{"formula": "IrRu", "sg": "P-6m2", "xc": "DFT-PBE", "energy of formation [eV/atom]": 0.0}
{"formula": "ordered AlP0.5As0.5", "sg": "Pm", "case": "S_{P} (site 1 of 3), 16.7% S doping", "xc": "DFT-r2SCAN", "lattice constant a [Å]": 6.827, "lattice constant b [Å]": 3.949, "lattice constant c [Å]": 9.581, "mean distance from the doped site to its 4 nearest neighbours [Å]": 2.453, "change in volume per atom [%]": -0.511}
{"formula": "ordered CuGaS0.5Se1.5", "sg": "C2", "case": "V_{S}^{0}, 32-site supercell", "xc": "DFT-HSE06", "theoretical widest gap near the Fermi level [eV]": 1.514, "theoretical gap between filled and empty levels [eV]": 1.514, "experiment": "undoped CuGaS0.5Se1.5 (alloy, I-42d): optical gap = 1.67 eV (absorption)"}
{"formula": "AlGaInN3", "sg": "P3m1", "case": "V_{Ga}^{0}, biaxial ε_∥ = -1.5%, (0001) plane in the ordered lattice's basis, cell size 24 atoms", "xc": "DFT-PBE", "mean outward shift of the defect site's first shell of neighbours [Å]": 0.201, "largest shift of a host atom [Å]": 0.203}
{"formula": "Fe2NiRu", "sg": "P4/mmm", "xc": "DFT-r2SCAN", "remark": "doubtful: it includes the strain energy of another functional's geometry", "energy of formation [eV/atom]": 0.1}
{"formula": "IrCoSi4", "sg": "R-3m", "case": "(11-20) surface, 3.9 Å film", "xc": "DFT-PBEsol", "theoretical band gap [eV]": 0.0}
{"formula": "face-centered cubic aluminum", "case": "(111) surface, 11.7 Å thick", "xc": "DFT-r2SCAN", "surface energy [J/m2]": 1.0, "experiment": "Al (fcc, Fm-3m): mean surface energy = 1.14 J/m²"}
{"formula": "wurtzite indium nitride", "sg": "P63mc", "case": "(10-10) surface, 12.3 Å thick", "xc": "DFT-r2SCAN", "electron affinity [eV]": 4.9, "experiment": "InN (P63mc): electron affinity = 5.8 eV (approximate)"}
{"formula": "ZrN", "sg": "I4/mmm", "xc": "DFT-PBE", "lattice constant a [Å]": 3.249, "lattice constant c [Å]": 4.598, "density [g/cm³]": 7.199, "mean distance to the nearest neighbour [Å]": 2.298, "mean distance from Zr to its 6 nearest neighbours [Å]": 2.298, "experiment": "ZrN (fcc, Fm-3m): density = 7.32 g/cm³"}
{"formula": "NiSe2Zn", "sg": "R-3m", "xc": "DFT (LDA)", "remark": "doubtful: it includes the strain energy of another functional's geometry", "energy of formation [eV/atom]": -0.2}
{"formula": "hcp rhodium", "case": "(0001) surface, 10.8 Å thick", "xc": "DFT (LDA)", "work function [eV]": 5.5, "experiment": "Rh (Fm-3m): work function = 4.58 eV (outgassed surface, thermionic emission)"}
{"formula": "GeN4Si2", "sg": "Pm", "xc": "HSE06@PBE", "theoretical widest gap near the Fermi level [eV]": 5.288, "theoretical gap between filled and empty levels [eV]": 5.288}
{"formula": "ordered TiSi0.875Ge0.125", "sg": "C2/m", "case": "Ga_{Si} (site 2 of 5), 1/14 substitution", "xc": "DFT-PBEsol", "lattice constant a [Å]": 8.280, "lattice constant b [Å]": 7.300, "lattice constant c [Å]": 7.595, "mean distance from the doped site to its 12 nearest neighbours [Å]": 2.753, "change in volume per atom [%]": 0.357}
{"formula": "Al2SeS", "case": "Br substituting for Se in a sheet, 1 in 9", "xc": "PBE+D3(BJ)", "remark": "doubtful", "work function [eV]": 4.0}
{"formula": "ordered Sc0.6In0.4N", "sg": "Immm", "xc": "PET-OMAD-S (machine-learned potential)", "shear modulus (Hill average) [GPa]": 113.6, "Young's modulus (Hill average) [GPa]": 283.9, "Poisson's ratio (Hill average)": 0.249, "longitudinal speed of sound in a polycrystal [km/s]": 7.433, "transverse speed of sound in a polycrystal [km/s]": 4.294, "elastic Debye temperature [K]": 624.9}
{"formula": "Sn2CGe", "sg": "R3m", "case": "neutral Sn vacancy (3-fold site), 28-atom cell, from the pure elements", "xc": "RPBE", "remark": "doubtful: it includes the strain energy of another functional's geometry", "defect formation energy [eV]": 1.8}
{"formula": "CaCd3", "sg": "Pm-3m", "case": "(111) surface, 13.2 Å thick", "xc": "revPBE", "work function [eV]": 2.8}
{"formula": "CoCu2Ni", "sg": "Cm", "xc": "BLYP", "density of states within about 0.4 eV of the Fermi level [states/eV per atom]": 0.998, "spin polarisation near the Fermi level [%]": -62.58, "largest spin moment on one atom [μB]": 1.619}
{"formula": "CaSiSr", "sg": "Pnma", "case": "Ca_{Sr}^{0}, 24-atom cell, μ_i = μ_i(pure element)", "xc": "DFT-r2SCAN", "defect formation energy [eV]": 0.1}
{"formula": "CoRh", "sg": "P-6m2", "xc": "DFT-PBE", "remark": "doubtful: it includes the strain energy of another functional's geometry", "energy of formation [eV/atom]": 0.1}
{"formula": "AlGaNP", "sg": "P3m1", "case": "(11-20) surface, 6.9 Å thick", "xc": "RPBE", "remark": "doubtful: it includes the strain energy of another functional's geometry", "surface energy [J/m2]": 0.1}
{"formula": "CrNbS2Se2", "sg": "P2/m", "xc": "rev-vdW-DF2", "lattice constant a [Å]": 5.791, "lattice constant b [Å]": 3.399, "lattice constant c [Å]": 5.958, "density [g/cm³]": 5.198, "mean distance to the nearest neighbour [Å]": 2.430, "β of the conventional cell [°]": 91.05}
{"formula": "beta-lead(II) oxide", "case": "isolated sheet, 1 layer thick", "xc": "PBE+D3(BJ)", "theoretical band gap [eV]": 2.7, "experiment": "bulk PbO (massicot (β), Pbcm): band gap = 2.8 eV (approximate value)"}
{"formula": "GeSb2SeTe3", "sg": "R3m", "case": "isolated sheet, 1 layer thick", "xc": "DFT-HSE06", "theoretical smallest direct gap [eV]": 1.143}
{"formula": "PdCrSb2", "case": "(10-10) film, about 7 Å thick, with P for the outermost Sb", "xc": "DFT-PBEsol", "net moment [μB/atom]": 0.6}
{"formula": "Sr3CaMg8", "sg": "P3m1", "xc": "DFT-r2SCAN", "remark": "doubtful: it includes the strain energy of another functional's geometry", "energy of mixing from SrMg2 and CaMg2 in the P63/mmc structure [meV/atom]": 3.014}
{"formula": "Ca4O5Zn", "sg": "I4/m", "case": "Ga_{Ca}, 8.33% Ga doping", "xc": "DFT-PBE", "lattice constant a [Å]": 7.505, "lattice constant c [Å]": 4.763, "mean distance from the doped site to its 6 nearest neighbours [Å]": 2.405, "change in volume per atom [%]": 0.320}
{"formula": "CdHg2SeTe2", "sg": "P3m1", "case": "V_{Hg}^{0} (next to 1 Se and 3 Te), 24-site supercell", "xc": "DFT-PBE", "remark": "doubtful: the moment doesn't fit the electron count, so bands are partly filled on this k-mesh", "net spin moment of the cell [μB]": 0.591, "largest spin moment on one atom [μB]": 0.095}
{"formula": "rock-salt thallium iodide", "xc": "DFT-HSE06", "theoretical band gap [eV]": 2.9, "experiment": "TlI (Cmcm): band gap = 2.87 eV (single crystal, 2 K, polarised reflectance)"}
{"formula": "ordered Sc0.5Ga0.5N", "sg": "Pmc21", "case": "(010) surface, 5.9 Å thick", "xc": "DFT-PBEsol", "surface energy [J/m2]": 1.7}
{"formula": "Ge3Si2Sn", "sg": "Cm", "case": "P_{Ge} (site 6 of 6), 1/18 substitution", "xc": "DFT-PBEsol", "theoretical gap between filled and empty levels [eV]": 0.000}
{"formula": "N2TaW", "sg": "Pmm2", "case": "V_{Ta}^{0}, 32-site supercell", "xc": "DFT-PBEsol", "density of states within about 0.4 eV of the Fermi level [states/eV per atom]": 0.271}